Crystal & Symmetry & Case & experiment & Theory & Calculated direct gap E$_g$,dir [eV] \\
\hline
tetragonal Cu$_2$PbGeS$_4$ & I$\bar{4}$ & (001) in-plane biaxial strain of +2.4%, no out-of-plane cell relaxation & unstrained Cu2PbGeS4 (P31): smallest direct gap 1.78 eV (powder, diffuse reflectance) & WC & 0.902 \\